1. TiSiO4 (P-6m2), neutral Si vacancy, 36-atom cell: HSE calculated widest gap near the Fermi level 2.399 eV, calculated gap between filled and empty levels 0.928 eV, net spin moment of the cell 4 μB, largest spin moment on one atom 0.765 μB
2. RuWO5 (Amm2), F substituting for O (next to 2 Ru and 1 W), 5% F: DFT-LDA density of states within about 0.4 eV of the Fermi level 0.228 states/eV per atom
3. Ag3Zn3Sn2 (Pmm2), Bi substituting for Sn (site 2 of 2), 1 in 8: r²SCAN density of states within about 0.4 eV of the Fermi level 0.277 states/eV per atom
4. BiSeCl (Pnma): GGA-PBE (remark: doubtful: this method may have relaxed the cell to another structure than the given one) lattice constant a 12.89 Å, lattice constant b 4.158 Å, lattice constant c 7.804 Å, density 5.137 g/cm³, mean distance to the nearest neighbour 2.861 Å, shortest distance between two atoms 2.817 Å
5. (11-20) Ga5P2As2Sb surface (R3m), d_slab = 6.1 Å: MACE-MPA-0 (machine-learned potential) surface energy 0.5 J/m2
6. Al5SbP2As2 (P1): GGA-PBEsol (remark: doubtful) electron effective mass 0.32 m_e
7. HfTiCrN3 (I4mm): PET-OMat-S (machine-learned potential) (remark: without LO-TO splitting) highest zone-center phonon 631 cm-1
8. ω-WB2, neutral V_B (site 3 of 3), supercell of 48 atoms, under boron-rich conditions: GGA-PBEsol formation energy 0.0 eV
9. PbFCl-type BaHCl: PET-MAD-S 1.6 (machine-learned potential) volume 23 Å³/atom [experiment: volume 23.29 Å³/atom (diffraction)]
10. Al2Ti4CN (P-3m1), neutral V_Al, 32-atom host supercell, chemical potentials taken from the elemental phases: GGA-PBE formation energy 3.0 eV
11. FeB-type LaSi (Pnma), neutral Si vacancy, 32-atom cell, Si-rich: r²SCAN+D3(BJ)-ATM formation energy 2.3 eV
12. HfSSe (P3m1), free-standing 2D crystal, 2 ML: DFT-LDA (remark: doubtful) ionization potential 5.7 eV
13. A15 SnNb3 (Pm-3n): GGA-PBEsol calculated band gap 0.0 eV [experiment: band gap 0 eV (A15, a metal, no gap)]
14. NbVC2 (P-6): GGA-PBE (remark: doubtful: it includes the strain energy of another functional's geometry) formation energy 0.0 eV/atom
15. NbVO4 (Imm2): HSE06+D3(BJ) largest spin moment on one atom 1.357 μB
16. AgBiS2 (R-3m), neutral Bi-on-Ag antisite, 28-atom cell, from the pure elements: GGA-PBE formation energy 1.1 eV